Computed values

With HSE, we obtain for the calcium niobium oxide CaNb2O4 in No. 60 a computed smallest valence-to-conduction band separation at the same k-point of 2.40 eV, a computed energy gap including spin-orbit interaction of 2.19 eV, a crystal density of 5.52 g/cm^3 and a decomposition energy ΔEd (compound minus competing phases) of 18 meV/atom. Calculations on the sodium calcium lutetium fluoride NaCaLuF6 in No. 44 with an estimate of Ce³⁺'s light (r²SCAN+U ΔSCF and a learned potential's force constants, scaled to measurement) yield an estimated Ce³⁺ 5d→4f emission energy of 3.92 eV. Calculations on Ti4CN2 in No. 63 with r²SCAN yield a rigidity modulus of 155 GPa and a Young's modulus of 384 GPa. Calculations on the zinc-blende AlAs(110) surface (sites: 1) with the study of adsorption in the RPA (on RPBE's orbitals and r²SCAN's structures) yield a RPA adsorption energy of O of 0.04 eV, a RPA adsorption energy of S of -0.22 eV and an adsorption energy difference (O minus S) in the random phase approximation of 0.26 eV. With r²SCAN, we obtain for the manganese nickel antimonide Mn3Ni12Sb in No. 229 a volume of 11.5 Å³ per atom. Calculations on YScSi2O7 in No. 5 with r²SCAN+U, at the ground state's structure yield an estimated energy separation from the Ce³⁺ 5d state to the conduction band minimum of 0.57 eV. Calculations on the indium aluminum oxide InAlO3 in No. 194 with r²SCAN+rVV10 yield a formation energy of -2.61 eV/atom. With r²SCAN, we obtain for CoFeTi4S8 in P-1 a formation energy of -1.33 eV/atom. Calculations on the Al3SiCN3(11-20) surface in No. 156 with r²SCAN yield an IP of 5.19 eV. With r²SCAN, we obtain for a (301)-oriented surface of scandium magnesium germanide Sc2MgGe2 in No. 127 a specific surface energy of 1.37 J m⁻². With r²SCAN, against HSE06's band edges, we obtain for the Fe_i defect in c-Zr3N4 in No. 220 a donor level below the CBM of 0.41 eV, an acceptor ionization energy of 1.53 eV and a deepest defect transition level, from the nearer of the VBM and CBM of 0.63 eV. Calculations on the zirconium zinc nitride Zr3Zn3N in No. 227 with r²SCAN+rVV10 yield a rigidity modulus of 89 GPa and a Young's modulus of 222 GPa. Calculations on Li3Rh2Zn4 intermetallic in No. 164 with r²SCAN yield a bulk modulus of 90 GPa. With r²SCAN, we obtain for the (21-1) surface of Hf11N12 in P-1 a specific surface energy of 1.67 J m⁻². Calculations on Tl2P2S6 in No. 71 with HSE yield a computed smallest valence-to-conduction band separation at the same k-point of 2.74 eV and a computed energy gap including spin-orbit interaction of 2.74 eV. With r²SCAN+rVV10, we obtain for the bismuth copper selenide Bi4Cu4Se9 in No. 62 an elongation of the Wulff polyhedron of 1.171, a dominant facet family's share of the equilibrium crystal shape (ECS) area of 36 % and a mean specific surface energy of the Wulff polyhedron of 0.48 J m⁻². With the study of adsorption in HSE06+D4 (starting from r²SCAN's structures), we obtain for a (110)-oriented surface of LiRh4Al3 intermetallic in No. 229 an adsorption energy of hydrogen from HSE06 with the D4 dispersion correction of -0.83 eV, an adsorption energy of sulfur from HSE06 with the D4 dispersion correction of -2.118 eV and a hydrogen adsorption energy minus sulfur adsorption energy using HSE06 with the D4 dispersion correction of 1.29 eV. With r²SCAN, we obtain for Mg6Ag3Cd in P21/m a volume of 19.2 Å³ per atom. Calculations on a (105)-oriented surface of cobalt aluminum silicide Co5Al4Si in No. 123 with r²SCAN yield a workfunction of 4.87 eV. Calculations on a (01-15)-oriented surface of V6MnGa intermetallic in No. 166 with r²SCAN yield a specific surface energy of 2.50 J m⁻². Calculations on the indium aluminum arsenide InAl2As3 in No. 9 with G0W0@r²SCAN yield a computed Eg^QP (G₀W₀) of 2.26 eV. With r²SCAN+rVV10, we obtain for ordered Hg0.2Cd0.8Te in No. 119 a volume of 34.6 Å³ per atom. With HSE06 with spin-orbit coupling, we obtain for the yttrium bismuth telluride YBiTe3 in No. 160 a computed band gap Eg of 0.13 eV. With a hydrogen-like model (on r²SCAN's band mass), we obtain for the Nb_Zr defect in zirconium tantalum nitride ZrTaN3 in No. 62 (remark: a hydrogen-like estimate) a Nb donor level below the conduction band minimum of 0.03 eV and a deepest defect transition level, from the nearer of the VBM and CBM of 0.03 eV. Calculations on ordered PrTe0.5S0.5 in No. 160 with r²SCAN+rVV10 yield a volume of 28.2 Å³ per atom. With r²SCAN, we obtain for ThP2N4 in No. 5 a crystal density of 6.80 g/cm^3, a decomposition energy ΔEd (compound minus competing phases) of 232 meV/atom and a cohesive energy Ec of 5.50 eV/atom. Calculations on a (100)-oriented surface of zirconium sulfide Zr2S3 in No. 70 with r²SCAN yield a workfunction of 3.96 eV. Calculations on the (10-12) surface of Pd4PbSb3 in P-6m2 with r²SCAN yield a specific surface energy of 0.76 J m⁻². Calculations on SnGeO3 in R-3 with HSE yield a computed band gap Eg of 2.81 eV. With r²SCAN, we obtain for Ag8MnHf4O4(PO4)7 in No. 1 (remark: the magnetic order is undecided) a maximum atomic magnetic moment μ_max of 1.42 μB, a saturation magnetisation μ_0M_s of 0.03 T and a min(E_non-FM) − EFM of 0.0 meV per magnetic atom. With band alignment in G0W0 (on r²SCAN's bands), we obtain for the Y2O2Se(01-11) surface in No. 164 a G0W0 ionization potential of 6.18 eV and a depth of the G0W0 conduction band minimum below the vacuum level at the most stable surface of 2.25 eV. With r²SCAN, we obtain for a (110)-oriented surface of yttrium nickel germanide YNi4Ge2 in No. 136 (no spin) a specific surface energy of 1.77 J m⁻².